DFT results

B1 magnesium selenide
functional: RS-DDH
calculated lowest direct bandgap: 3.606 eV
experimental value: MgSe (zinc blende, F-43m): band gap = 4.05 eV (300 K)

I6SnTlY (No. 149), keeping the YTlGeI6 lattice
functional: evGW0@r²SCAN
calculated lowest direct bandgap: 4.158 eV

HfIn2MgO6 (No. 146), -4.5% uniaxial strain parallel to [11-20]
functional: HSEsol
calculated lowest direct bandgap: 4.128 eV

CsKMg4Rb2Sb4 (No. 107)
functional: HSE06
calculated lowest direct bandgap: 1.691 eV

Br2CdCl2K2 (No. 12), (001) biaxial strain, ε = -1.5%
functional: DD-r²SCANH
calculated lowest direct bandgap: 6.604 eV

Ca3N2OZn (No. 123)
functional: WC
calculated lowest direct bandgap: 1.223 eV

HfO8PbZr2 (No. 121), at 5 gigapascals
functional: r²SCANh
calculated lowest direct bandgap: 3.553 eV

Mg3CdHg2S6 (C2/m)
functional: PBEsol
calculated lowest direct bandgap: 1.784 eV

Mg5S4Te (I-4m2)
functional: PBEsol+D3
calculated lowest direct bandgap: 2.033 eV

MgCdZn3S5 (R3m), +2% biaxial strain in the (0001) plane
functional: HSE06
calculated lowest direct bandgap: 2.880 eV

BaSrMgB2S6 (Cm), +2% biaxial strain in the (100) plane, other dimensions held
functional: PBEsol
calculated lowest direct bandgap: 1.683 eV

Cd2HgZn3Se6 (P3m1), on the lattice of Cd2HgZn3S6
functional: r2SCAN
calculated lowest direct bandgap: 1.076 eV

TlBiS2 (R-3m), at 2 GPa
functional: rev-vdW-DF2
calculated lowest direct bandgap: 0.219 eV
experimental value: TlBiS2 (R-3m) at ambient pressure: band gap = 0.4 eV

AlB2N3 (No. 186)
functional: WC
calculated lowest direct bandgap: 5.085 eV

BaLiP (No. 129), keeping the LiBaAs lattice
functional: HSE03
calculated lowest direct bandgap: 0.892 eV

SiGe (P63mc), -0.5% biaxial strain in the (10-10) plane
functional: HSE06
calculated lowest direct bandgap: 1.267 eV
elastic strain energy: 0.678 meV atom⁻¹
mean biaxial stress (tension positive): -1.019 GPa

MgZn4Se3Te2 (Cm), -1% biaxial strain in the (001) plane
functional: PBEsol+D3
calculated lowest direct bandgap: 1.289 eV

CdHg3STe3 (No. 38), (001) biaxial strain, ε = +0.8%
functional: HISS
calculated lowest direct bandgap: 0.478 eV

AlN3Sc2 (No. 164)
functional: HSE06
calculated lowest direct bandgap: 3.006 eV

Ba3Nb2O9Sr (No. 164), (0001) biaxial strain, ε = -2.4%
functional: MS-PBEl
calculated lowest direct bandgap: 3.427 eV

GaAl3BAs5 (R3m)
functional: PBEsol+D3(BJ)
calculated lowest direct bandgap: 0.232 eV

germanium disulfide (No. 137), strained +3.6% in shear between [100] and [001]
functional: HSE06+D3(BJ)
calculated lowest direct bandgap: 2.543 eV

gamma-triphosphorus pentanitride
functional: HSE06
calculated lowest direct bandgap: 4.855 eV

S2Se4Zr3 (No. 164)
functional: HSE06+D3(BJ)
calculated lowest direct bandgap: 1.362 eV

Na2O6SnTe (No. 146), +2% uniaxial strain parallel to [0001]
functional: DD-RSH-CAM
calculated lowest direct bandgap: 6.658 eV

CdHgSe4Zn2 (No. 38)
functional: r2SCAN
calculated lowest direct bandgap: 0.712 eV

Al4GeO8 (C2/m), -1% uniaxial strain along [100]
functional: DSH
calculated lowest direct bandgap: 8.091 eV

BiO6Sr2Ta (No. 225)
functional: evGW0@r²SCAN
calculated lowest direct bandgap: 3.480 eV

Ba3GeO (No. 74)
functional: r²SCAN+rVV10
calculated lowest direct bandgap: 0.183 eV
experimental value: Ba3GeO (Pnma): optical gap = 0.58 eV (at an unstated temperature, by diffuse reflectance, on a polycrystal)

MgCdZnS3 (P3m1), -2.4% biaxial strain in the (0001) plane
functional: HSEsol
calculated lowest direct bandgap: 2.672 eV

CuGa2AsSe2 (I-4m2)
functional: HISS
calculated lowest direct bandgap: 1.339 eV

AlGa2P2Sb (No. 8)
functional: QSGW
calculated lowest direct bandgap: 1.789 eV